- EuGeRuO6 (P312): r²SCAN volume 12.3 Å³/atom
- CrSbO4 (chromium antimonate) (I-4m2): r²SCAN+U volume 12.1 Å³/atom
- barium cadmium gallium fluoride BaCdGaF7 (C2/c): r²SCAN volume 13.9 Å³/atom; vs measured: volume 13.90 Å³/atom (293 K, diffraction)
- intermetallic YNi2Al2 (P4/nmm): r²SCAN volume 16.2 Å³/atom
- rubidium uranium hafnium selenide Rb2U2HfSe6 (C2/m): r²SCAN+rVV10 volume 32.2 Å³/atom
- Au2GeTe3 (Imm2): r²SCAN+rVV10 volume 29.9 Å³/atom
- Ta2Pt9Cu (P4/mmm): r²SCAN volume 15.2 Å³/atom
- ordered SnTe0.8S0.2 (R3m): r²SCAN+rVV10 volume 30.1 Å³/atom
- sodium lithium platinum oxide Na2Li6PtO6 (R-3): r²SCAN volume 9.1 Å³/atom
- intermetallic CrPt9Zn2 (P4/mmm): r²SCAN volume 14.8 Å³/atom
- intermetallic Zn3Al13 (Amm2): r²SCAN volume 15.7 Å³/atom
- cesium rubidium gold phosphide CsRbAu4P2 (I-4m2): r²SCAN+rVV10 volume 31.6 Å³/atom